Q: What does DFT-r2SCAN give for MnCrV6 (Cmmm, no. 65) (at 5 GPa)?
A: The DOS within ~0.2 eV of EF is 1.177 states/eV per atom.

Task: estimate the DFT-r2SCAN result for ordered Hf0.5Ti0.5S2 (C2/m, no. 12).
Answer: calculated smallest direct gap 0.561 eV

When C22H14N2 (P21/c) at ambient pressure is measured, the volume is 9.59 Å³/atom (293 K, diffraction).
Q: What does MACE-MPA-0+D3(BJ) (machine-learned potential) give for C22H14N2 (P21/c) (at 4 GPa)?
A: The average volume per atom is 8.2 Å^3/atom.

Q: What does rVV10 give for HfTaS2Se2 (P-3m1)?
A: The elastic stiffness constant C33 is 48.89 GPa, the elastic stiffness constant C44 is 12.45 GPa and the VRH Poisson's ratio is 0.234.

Task: estimate the AM05 result for MgTl2H4 (I4/mmm, no. 139).
Answer: average volume per atom 15.2 Å^3/atom

Task: estimate the rVV10 result for Nb2Br7Cl (Cm).
Answer: B0 20 GPa

Task: estimate the DFT-HSE06 result for LiSbS2 (Pnma, no. 62) (at 3 GPa).
Answer: average volume per atom 20.4 Å^3/atom

Task: estimate the DFT-PBEsol result for Hg5MgSe2Te4 (P3m1, no. 156).
Answer: Voigt–Reuss–Hill shear modulus 12.71 GPa, modulus of elasticity (Hill average) 34.71 GPa, elastic stiffness constant C11 61.23 GPa, elastic stiffness constant C12 37.51 GPa, elastic stiffness constant C13 29.47 GPa and elastic stiffness constant C33 71.57 GPa